WC run on SrCa2NAs (space group P4/mmm) (remark: doubtful: the gap is so narrow that the bands may be inverted) finished: hole conductivity effective mass (directional harmonic mean) = 0.137 m0
PBEsol run on Fr2PIBr4 (space group I4mm) finished: bulk modulus = 10 GPa
vdW-DF2 run on Hf2TiTe6 (space group P-3m1), ε_biax = +2% in the (0001) plane, all other strains zero finished: density of states within about 0.2 eV of the Fermi energy = 0.357 states/eV per atom
r2SCAN run on ordered La2Se1.5S0.5Po (space group Cm) finished: cell volume per atom = 33.3 A^3/atom
PET-MAD-S 1.6 (machine-learned potential) run on Sc3AuZn3Si2 (space group P-62m) (remark: without LO-TO splitting) finished: ω_max(Γ) = 313 cm^-1
optB86b-vdW run on Sc3AlC (space group Cmmm), on the lattice of Sc3AlO finished: density of states within about 0.2 eV of the Fermi energy = 0.635 states/eV per atom
PBEsol run on Ca4Zr3PbO12 (space group Im-3m) finished: cell volume per atom = 14.0 A^3/atom
HISS+SOC run on titanium disulphide (space group Pca2_1) finished: cell volume per atom = 17.0 A^3/atom [experimental value: TiS2 (C2/m): volume = 39.12 Å³/atom (diffraction)]